Calculated properties

1. Cu2FeF9 (#164): r2SCAN+U site magnetic moment (max.) 3.95 Bohr magnetons, Js 0.00 T, FM stabilisation energy against the most favourable competing order -159 meV per magnetic atom
2. CeCuAs2 (#129): PBE site magnetic moment (max.) 0.48 Bohr magnetons, Js 0.00 T, absolute value of the spin polarization at EF 0.0 %, FM stabilisation energy against the most favourable competing order -1 meV per magnetic atom
3. CoF3 (C2): r2SCAN+U site magnetic moment (max.) 3.11 Bohr magnetons, Js 0.17 T, FM stabilisation energy against the most favourable competing order -121 meV per magnetic atom [expt.: CoF3 (R-3c): ordered moment 4.4 μB (for Co, 4.2 K)]
4. Sr2FeCrO6 (#225): r²SCAN site magnetic moment (max.) 3.63 Bohr magnetons, Js 0.35 T, absolute value of the spin polarization at EF 43 %
5. Li4Fe3TiO8 (#12): r2SCAN+U site magnetic moment (max.) 3.97 Bohr magnetons, Js 0.00 T, FM stabilisation energy against the most favourable competing order -4 meV per magnetic atom
6. LiTi2Cl6 (#43): PBE site magnetic moment (max.) 1.11 Bohr magnetons, Js 0.17 T, FM stabilisation energy against the most favourable competing order 16 meV per magnetic atom
7. Ac4Mn (#164): r²SCAN site magnetic moment (max.) 4.34 Bohr magnetons, Js 0.19 T, absolute value of the spin polarization at EF 15 %, FM stabilisation energy against the most favourable competing order 125.6 meV per magnetic atom
8. MnNiIr2 (#187): r²SCAN site magnetic moment (max.) 3.50 Bohr magnetons, Js 0.00 T, absolute value of the spin polarization at EF 0.0 %, FM stabilisation energy against the most favourable competing order -138 meV per magnetic atom
9. Fe2AlB2 (Cmmm): r²SCAN site magnetic moment (max.) 1.56 Bohr magnetons, Js 0.77 T, absolute value of the spin polarization at EF 77 %, FM stabilisation energy against the most favourable competing order 15 meV per magnetic atom [expt.: ordered moment 1.3 μB (for Fe, at 8 K, by neutron diffraction, on a powder), saturation moment per atom 0.5 μB (orthorhombic AlFe2B2 type, powder, SQUID magnetometry)]
10. V3O5F (#31): r2SCAN+U+rVV10 (remark: the magnetic order is undecided) site magnetic moment (max.) 1.17 Bohr magnetons, Js 0.51 T, absolute value of the spin polarization at EF 100 %, FM stabilisation energy against the most favourable competing order 0.3 meV per magnetic atom
11. TiVCl6 (#34): PBE site magnetic moment (max.) 2.05 Bohr magnetons, Js 0.18 T, FM stabilisation energy against the most favourable competing order 18 meV per magnetic atom
12. Na3TiCl6 (sodium hexachlorotitanate(III)) (#14): r²SCAN site magnetic moment (max.) 0.83 Bohr magnetons, Js 0.05 T, FM stabilisation energy against the most favourable competing order 0.0 meV per magnetic atom
13. NaMoNF3 (#9): r²SCAN site magnetic moment (max.) 0.41 Bohr magnetons, Js 0.00 T, FM stabilisation energy against the most favourable competing order -8 meV per magnetic atom
14. Co2B (dicobalt boride) (#140): r²SCAN site magnetic moment (max.) 1.43 Bohr magnetons, absolute value of the spin polarization at EF 47 % [expt.: ordered moment 0.8 μB (tetragonal CuAl2-type, for Co)]
15. CaTaMoO6 (#4): r2SCAN+U site magnetic moment (max.) 0.44 Bohr magnetons, Js 0.00 T, FM stabilisation energy against the most favourable competing order -28 meV per magnetic atom
16. Li3FeMoO5 (#4): r2SCAN+U site magnetic moment (max.) 3.89 Bohr magnetons, Js 0.00 T, FM stabilisation energy against the most favourable competing order -74 meV per magnetic atom
17. YCrSiO5 (#15): r2SCAN+U site magnetic moment (max.) 2.31 Bohr magnetons, Js 0.00 T, FM stabilisation energy against the most favourable competing order -11.9 meV per magnetic atom
18. 4H-SrMnO3 (P63/mmc): r2SCAN+U site magnetic moment (max.) 2.51 Bohr magnetons, Js 0.00 T, FM stabilisation energy against the most favourable competing order -68 meV per magnetic atom [expt.: SrMnO3 (cubic perovskite, Pm-3m): ordered moment 2.6 μB (for Mn)]
19. MnTa2O6 (P42/mnm): r2SCAN+U site magnetic moment (max.) 4.20 Bohr magnetons, Js 0.00 T, FM stabilisation energy against the most favourable competing order -4.6 meV per magnetic atom
20. LiEuGaS3 (#63): r²SCAN (remark: the magnetic order is undecided) site magnetic moment (max.) 6.85 Bohr magnetons, Js 0.66 T, absolute value of the spin polarization at EF 90 %, FM stabilisation energy against the most favourable competing order 1 meV per magnetic atom
21. K2Be2MnS4 (#15): r²SCAN site magnetic moment (max.) 3.91 Bohr magnetons, Js 0.00 T, FM stabilisation energy against the most favourable competing order -324 meV per magnetic atom
22. Fe3TiTe4 (#215): r²SCAN site magnetic moment (max.) 3.14 Bohr magnetons, Js 0.00 T, FM stabilisation energy against the most favourable competing order -13 meV per magnetic atom
23. ScTi3O6 (#146): r²SCAN (remark: the magnetic order is undecided) site magnetic moment (max.) 0.78 Bohr magnetons, Js 0.32 T, absolute value of the spin polarization at EF 98 %, FM stabilisation energy against the most favourable competing order 3 meV per magnetic atom
24. CuAl2-type iron digermanide: PBE site magnetic moment (max.) 1.49 Bohr magnetons, Js 0.00 T, absolute value of the spin polarization at EF 0.0 %, FM stabilisation energy against the most favourable competing order -26 meV per magnetic atom [expt.: ordered moment 1.2 μB (for Fe)]